First-principles data

At the GGA-PBEsol level, a (001) slab of reidite (ZrSiO₄) (10.5 Å thin film) shows a conduction band minimum below the vacuum level of 3.3 eV.
At the r²SCAN+D3(BJ) level, a trigonal Ge1 N6 Si2 Zn3(101̄0) slab (space group No. 157) (9.4 Å thin film) shows a conduction band minimum below the vacuum level of 4.3 eV.
At the GGA-PBE level, a rhombohedral ordered Ga₀.₂Al₀.₈P(112̄0) slab (space group No. 160) (7.8 Å thin film) shows a conduction band minimum below the vacuum level of 4.3 eV.
According to r²SCAN, a (10-10) film of InGaAlAs3 (about 7 Å thick (on the ordered crystal's own axes), with Sb for the outermost As) has a conduction band minimum below the vacuum level of 3.8 eV.
In the lab, ZrO2 (phase not stated) shows an electron affinity of 2.5 eV. At the RPBE level, a polar orthorhombic ZrO₂(100) slab (7.9 Å thin film) shows a conduction band minimum below the vacuum level of 3.4 eV.
Measurements on Al2O3 (amorphous) find an electron affinity of 3 eV. According to GGA-PBE, the (001) surface of theta-Al2O3 (space group C2/m) (10.9 Å film) has a conduction band minimum below the vacuum level of 4.0 eV.
At the HSE06@PBE level, a trigonal ordered Cd₀.₅Zn₀.₅Se(112̄0) slab (space group No. 156) (4.1 Å thin film) shows a conduction band minimum below the vacuum level of 3.4 eV.
According to PBE+D3(BJ), an ultrathin sheet of monoclinic Ga2 Sb4 Se6 Te3 (space group No. 8) (2-layer slab) (remark: doubtful) has a conduction band minimum below the vacuum level of 4.1 eV.
According to r²SCAN+D3(BJ)-ATM, an ultrathin sheet of monoclinic Bi1 S3 Sb1 (space group No. 11) (2-layer slab) has a conduction band minimum below the vacuum level of 5.1 eV.
According to r²SCAN+rVV10, an ultrathin sheet of monoclinic Pt1 S4 Sn1 (space group No. 10) (2-layer slab) has a conduction band minimum below the vacuum level of 5.0 eV.
In experiments on GeSe (Pnma), the electron affinity is 4.27 eV (ionisation energy less the band gap). At the GGA-PBE level, a sheet of α-GeSe (space group Pnma) (3 layers) shows a conduction band minimum below the vacuum level of 3.6 eV.
According to HSE06@PBE, an ultrathin sheet of hexagonal ordered InSe₀.₅S₀.₅ (space group No. 186) (1 monolayer) (remark: doubtful) has a conduction band minimum below the vacuum level of 4.3 eV.
At the DFT-LDA level, a (010) slab of Mg1 O3 Zn2 (~15 Å thick ({110} of the parent cubic lattice), outermost Zn replaced by Cd) shows a conduction band minimum below the vacuum level of 5.0 eV.
At the GGA-PBEsol level, the (010) surface of In2GaAl2P5 (space group Cm) (8.0 Å film) shows a conduction band minimum below the vacuum level of 4.1 eV.
According to r²SCAN, a sheet of WMoO6 (space group Pmn21) (2 layers) has a conduction band minimum below the vacuum level of 7.6 eV.
At the r²SCAN level, a monoclinic ordered Ge₀.₇₅Sn₀.₂₅(110) slab (space group No. 12) (hydrogen-terminated film, 4.0 Å thick) shows a conduction band minimum below the vacuum level of 3.1 eV.
At the r²SCAN level, an α-Ge(110) slab (hydrogen-terminated film, 18.3 Å thick) shows a conduction band minimum below the vacuum level of 3.6 eV.
At the vdW-DF2 level, a sheet of CrI3 shows a conduction band minimum below the vacuum level of 4.4 eV.
At the HSE level, an ultrathin sheet of ordered GeSe₀.₇₅S₀.₂₅ shows a conduction band minimum below the vacuum level of 3.1 eV.
According to GGA-PBE, the (100) surface of B-type Sc2O3 (space group C2/m) (4.3 Å film) has a conduction band minimum below the vacuum level of 1.9 eV.
At the PBE0@PBE level, an ultrathin sheet of monoclinic Bi1 Sb1 Se2 Te1 (space group No. 12) (2-layer slab) shows a conduction band minimum below the vacuum level of 4.3 eV.
Experimentally, InN (P63mc) has an electron affinity of 5.8 eV (approximate value). According to HSEsol, the (11-20) surface of wurtzite InN (space group P63mc) (7.1 Å film) has a conduction band minimum below the vacuum level of 4.7 eV.
At the r²SCAN level, an ultrathin sheet of Hf2 Se6 Zr1 shows a conduction band minimum below the vacuum level of 5.0 eV.
At the GGA-PBE level, a monoclinic Ge1 Se1 Sn2 Te2(010) slab (space group No. 11) (6.5 Å thin film) shows a conduction band minimum below the vacuum level of 4.0 eV.
At the DFT-LDA level, an ultrathin sheet of ordered CdI₁.₅Cl₀.₅ shows a conduction band minimum below the vacuum level of 4.3 eV.
At the GGA-PBEsol level, a tetragonal Li1 O2 Sc1(001) slab (space group No. 92) (8.2 Å thin film) shows a conduction band minimum below the vacuum level of 1.6 eV.
According to GGA-PBEsol, the (100) surface of Ga4AlBi5 (space group Imm2) (4.5 Å film) has a conduction band minimum below the vacuum level of 3.8 eV.
At the DFT-LDA level, the (100) surface of KAlF4 (space group I-4m2) (7.3 Å film) shows a conduction band minimum below the vacuum level of 3.2 eV.
According to r²SCAN+D3(BJ)-ATM, a sheet of Ti4N4Cl3Br (space group Fmm2) (1 layer) (remark: doubtful) has a conduction band minimum below the vacuum level of 5.9 eV.
According to DFT-LDA, a cubic BaF₂(111) slab (10.9 Å thin film) has a conduction band minimum below the vacuum level of 1.6 eV.
At the r²SCAN+D3(BJ) level, an ultrathin sheet of CdI2-type MgCl₂ (1 monolayer) shows a conduction band minimum below the vacuum level of 1.6 eV.
According to HSE06@PBE, a (010) slab of alumotantite (AlTaO₄) (11.3 Å thin film) has a conduction band minimum below the vacuum level of 3.0 eV.